Computed values

We ran PET-OMat-S (machine-learned potential) on Mo2AuSe4 (Fd-3m) (remark: not the ground state) and found that its mean atomic volume is 23.0 A^3/atom.
When C7H9NO2Se (P1) (+2.4% uniaxial strain along [001]) is calculated with HSE06+D3, the mean atomic volume is 10.1 A^3/atom.
When Hf3ZrP4 (P3m1) is calculated with DFT-PBEsol, the mean atomic volume is 17.7 A^3/atom.
We ran hybrid DFT (HSE06) on rock salt lanthanum mononitride and found that its mean atomic volume is 18.5 A^3/atom. In the lab, it shows a volume of 18.50 Å³/atom (diffraction).
When CaIrIn2 (#63) is calculated with DFT-PBEsol, the mean atomic volume is 21.8 A^3/atom.
We ran DFT (r2SCAN) on Ta3VCo2 (#42) and found that its mean atomic volume is 14.6 A^3/atom.
We ran PET-OMat-S (machine-learned potential) on UPd2Sn3 (#191) (remark: not the ground state) and found that its mean atomic volume is 22.7 A^3/atom.
When ScGa5B2N8 (#156) is calculated with TM (remark: doubtful: the cell isn't fully relaxed), the mean atomic volume is 10.4 A^3/atom.
We ran DFT-PBEsol on VCoGe (#62) (-1% (100) biaxial strain) and found that its mean atomic volume is 12.3 A^3/atom.
When Ti6MoCu (#139) is calculated with DFT (r2SCAN), the mean atomic volume is 16.1 A^3/atom.
We ran SCAN+rVV10 on HgMnF6 (#12) and found that its mean atomic volume is 12.0 A^3/atom.
We ran DFT (r2SCAN) on scandium orthotantalate (#4) and found that its mean atomic volume is 10.9 A^3/atom.